| compound | space group | system | functional | cell volume per atom [A^3/atom] | measured |
|---|---|---|---|---|---|
| GaSnO3 | P-31m | - | PBEsol | 15 | - |
| BaSrPdAg3Ga4 | I212121 | +1.5% uniaxial strain along [001] | PET-MAD-S 1.6 (machine-learned potential) | 22 | - |
| Y$_{2}$IrCo$_{3}$ | R$\bar{3}$m, No. 166 | - | r2SCAN | 16 | - |
| Li$_{2}$ZnSiTe$_{4}$ | I$\bar{4}$, No. 82 | - | r2SCAN | 29 | - |
| TiGeO$_{4}$ | C2/m, No. 12 | C2/m ordering, 75% unlike pairs | rigid-ion Morse (force field) | 11 | - |
| Sc$_{2}$Pd$_{4}$ZnIn | C2, No. 5 | - | PET-OMAD-S (machine-learned potential) | 16 | - |
| Ta3WB3 | R3m | +1.5% uniaxial strain along [0001] | PBEsol | 13 | - |
| CaMgCu2P2 | P-3m1 | - | MACE-MPA-0 (machine-learned potential) | 17 | - |
| PtNi2In4 | R-3m | +1.5% uniaxial strain along [0001] | MACE-MPA-0 (machine-learned potential) | 20 | - |
| Hf$_{2}$ZrS$_{4}$Se$_{2}$ | P$\bar{3}$m1, No. 164 | - | r2SCAN+D3(BJ) | 23 | - |
| BaNi$_{3}$ | R$\bar{3}$m, No. 166 | ε$_{biax}$ = +1.5% in the (0001) plane | r2SCAN | 20 | - |
| C$_{14}$H$_{18}$Au$_{2}$Cl$_{4}$N$_{2}$ | C2/m, No. 12 | ε$_{biax}$ = +0.75% in the (001) plane | HSE06+D3 | 12 | unstrained C14H18Au2Cl4N2 (C2/m): volume = 11.88 Å³/atom (298 K, diffraction) |